First-principles data

La5Ge3 (space group P63/mcm) | revPBE+D3 | mean atomic volume 29.0 Å³ per atom
cubic calcium zirconate | B3LYP | heat of formation -3.44 eV/atom [experiment: CaZrO3 (Pnma): formation enthalpy = -1776 kJ/mol (powder, 298.15 K, hydrofluoric acid solution calorimetry)]
monoclinic K3CdB5O10 (space group P21/c, no. 14) | HSE06+D3 | heat of formation -2.36 eV/atom
PbVO2(SeO3)F (space group Pbca) | RPBE (remark: it relaxed far from the starting structure) | mean atomic volume 17.5 Å³ per atom [experiment: volume = 14.46 Å³/atom (293 K, diffraction)]
monoclinic copper(II) fluoride | PBE0 | computed electronic band gap 5.55 eV
FeB-type titanium monosilicide (space group Pnma, no. 62) | vdW-DF3-opt2 | heat of formation -0.77 eV/atom [experiment: formation enthalpy = -39.2 kcal/mol (298 K)]
filled skutterudite LaRu4Sb12 | rev-vdW-DF2 | bulk modulus B0 98 GPa [experiment: bulk modulus = 98 GPa (filled skutterudite)]
cubic Pd2MnSn (space group Fm-3m, no. 225) | B3LYP | mean atomic volume 17.4 Å³ per atom [experiment: volume = 16.25 Å³/atom (diffraction)]